Calculated properties

formula & space group & case & functional & remark & result & measured \\
\hline
ZnSnAsP & #9 & (021) surface & r²SCAN+rVV10 & may be polar & E$_{surf}$ 0.98 J m⁻² & - \\
Al$_{4}$SiC$_{4}$ & #62 & - & r²SCAN+rVV10 & - & incompressibility 182 GPa & Al4SiC4 (P63mc): bulk modulus 182 GPa (powder, 295 K, energy-dispersive synchrotron X-ray diffraction to 6 GPa) \\
Al$_{2}$Se$_{2}$S & #44 & - & r²SCAN & - & crystal density 3.32 g cm⁻³; energy above the convex hull of competing phases 9 meV atom⁻¹; atomisation energy per atom 4.12 eV per atom & - \\
ZnZrF6 & Fm-3m & - & HSE06 & - & computed minimum direct energy gap 8.69 eV & - \\
L12 YTl$_{3}$ & - & - & r²SCAN & - & ΔH$_{f}$ -0.30 eV per atom & - \\
Ti$_{6}$GaC$_{4}$ & #63 & - & r²SCAN & - & incompressibility 197 GPa & - \\
Ti$_{2}$MoAu & #225 & - & r²SCAN & - & computed E$_{g}$ 0.00 eV & - \\
PtCrO$_{4}$ & #65 & - & HSE06 & - & largest site-resolved magnetic moment 1.74 μB; volume magnetization μ$_{0M}$ 0.00 T; energy by which FM order is favored over the best competing order -2 meV per magnetic atom & - \\
Sr4Ac & R-3m & - & r²SCAN & - & largest site-resolved magnetic moment 0.32 μB; volume magnetization μ$_{0M}$ 0.00 T; absolute spin polarisation at the Fermi level 0.00 %; energy by which FM order is favored over the best competing order -43 meV per magnetic atom & - \\
Na$_{7}$Al$_{3}$O$_{8}$ & #2 & - & r²SCAN+rVV10 & - & total magnetic moment per atom 0.00 μB/atom & - \\
ZnWO4 & P2/c & - & the RPA on the bulk modulus (on r²SCAN's orbitals) & - & B$_{0}$ (RPA) 145 GPa & bulk modulus 145 GPa (wolframite) \\
In2BiSe & I41/amd & - & r²SCAN+rVV10 & - & V/N 27.4 Å³ per atom & - \\